First-principles data

Within LAK, omega-titanium is found to have an atomic volume of 17.7 A^3/atom. As measured, Ti (P63/mmc) has a volume of 17.66 Å³/atom (diffraction). Within PET-OMat-S (machine-learned potential), orthorhombic Sn$_{3}$Sb in Pmmm, orthorhombic (remark: doubtful) is found to have an enthalpy of formation of 0.05 eV per atom. tetragonal LiGaO$_{2}$ (lithium metagallate) in P4/mmm, tetragonal was studied in GGA-PBEsol, where its computed minimum direct band gap equals 0.820 eV. Experimentally, LiGaO2 (Pna21) has a band gap of 5.6 eV (powder, optical band gap). monoclinic Cu$_{6}$Al$_{5}$ in C2/c, monoclinic ((001) in-plane biaxial strain of +1%) was studied in GGA-PBEsol, where its length of lattice vector a equals 10.60 Å, its unit cell dimension b equals 6.767 Å, its c equals 8.982 Å, its crystal density equals 5.425 g/cm³, its mean nearest-neighbor separation equals 2.453 Å and its min. Cu–1NN distance equals 2.444 Å. Ga2ScAlO6 in R3 (R3 order with 75% unlike pairs) was studied in SevenNet-0 (machine-learned potential), where its atomic volume equals 10.2 A^3/atom. A sheet of NbS2 was studied in GGA-PBE, where its electronic density of states near the Fermi level (within about 0.2 eV) equals 0.891 states/eV per atom. rhombohedral ordered Sn$_{0.5}$Ge$_{0.25}$Si$_{0.25}$ in R3m, rhombohedral ((0001) in-plane biaxial strain of +1.2%) was studied in GGA-PBEsol, where its atomic volume equals 28.7 A^3/atom. Within EAM (force field), cubic TaFe$_{2}$ in Fd-3m, cubic (remark: without LO-TO splitting) is found to have a top zone-centre optical mode of 446 cm^-1. orthorhombic ordered Mg$_{0.5}$Cd$_{0.5}$S$_{0.25}$Te$_{0.75}$ in Pmm2, orthorhombic was studied in PET-OMat-S (machine-learned potential), where its atomic volume equals 32.4 A^3/atom. Within GGA-PBEsol, InAlMgO4 in R3m is found to have a harmonic mean of the directional hole effective masses of 2.551 m_0, a Hill-averaged shear modulus G$_{H}$ of 67.20 GPa, a VRH-averaged elastic modulus E of 177.8 GPa, a c$_{11}$ of 255.2 GPa and a c$_{12}$ of 132.7 GPa. Within PET-MAD-S 1.6 (machine-learned potential), trigonal Sn$_{2}$HgSeTe$_{2}$ in P-3m1, trigonal ((0001) in-plane biaxial strain of -1%) is found to have an atomic volume of 29.1 A^3/atom. Within PBE+D3(BJ), orthorhombic ordered Ge$_{1.5}$Si$_{1.5}$N$_{4}$ in Imm2, orthorhombic (uniaxially strained by +2.25% along [100], zero transverse strain) (remark: doubtful) is found to have a harmonic mean of the directional hole effective masses of 0.787 m_0. Within MACE-MPA-0+D3(BJ) (machine-learned potential), trigonal ordered SnS$_{1.5}$Se$_{0.5}$ in P3m1, trigonal (under an applied pressure of 1 GPa) is found to have an atomic volume of 22.6 A^3/atom. Within PET-OMat-S (machine-learned potential), monoclinic InGa$_{5}$N$_{3}$Sb$_{3}$ in Cm, monoclinic (remark: without LO-TO splitting) is found to have a top zone-centre optical mode of 634 cm^-1. Within HSE06, a free-standing 2D crystal of InS (indium(II) sulfide) is found to have an electron affinity of 4.28 eV. Within GGA-PBEsol, orthorhombic LiIrAu in Imma, orthorhombic is found to have an enthalpy of formation of 0.00 eV per atom. Within GGA-PBEsol, rhombohedral CdSnS$_{2}$ in R-3m, rhombohedral is found to have an enthalpy of formation of -0.48 eV per atom. Within r²SCAN, orthorhombic SrAl$_{2}$HfO$_{6}$ in Imm2, orthorhombic is found to have an enthalpy of formation of -3.33 eV per atom. orthorhombic ordered Zn$_{0.5}$Hg$_{0.5}$Se$_{0.5}$Te$_{0.5}$ in Pmm2, orthorhombic ((001) in-plane biaxial strain of +3%) was studied in GGA-PBE, where its strain-induced change in total energy equals 7.657 meV per atom and its average in-plane normal stress (+ tensile, − compressive) equals 1.359 GPa. Within GGA-PBEsol, hcp nickel (remark: doubtful: it includes the strain energy of another functional's geometry) is found to have a total energy with respect to the face-centered cubic phase of 27.78 meV per atom. Within LAK, trigonal ZrMoN$_{2}$ in P3m1, trigonal is found to have a computed electronic band gap of 0.00 eV. Within GLLB-SC, antiferrodistortive strontium titanium trioxide (+1.5% (001) biaxial strain, out-of-plane dimension fixed) is found to have a computed electronic band gap of 3.88 eV. Experimentally, SrTiO3 (perovskite, I4/mcm) has a band gap of 3.25 eV (single crystal, 8 K, time-gated photoluminescence). Within r²SCAN, rhombohedral CaAl$_{2}$HfO$_{6}$ in R32, rhombohedral (under an applied pressure of 5 GPa) is found to have a length of lattice vector a of 5.162 Å, a c of 12.39 Å, a crystal density of 6.423 g/cm³, a mean nearest-neighbor separation of 1.915 Å, a min. O–1NN distance of 1.835 Å and a d$_{max}$ from O to its first coordination shell of 2.028 Å. Ta2CSi in Pmm2 was studied in PET-MAD-S 1.6 (machine-learned potential), where its atomic volume equals 14.2 A^3/atom.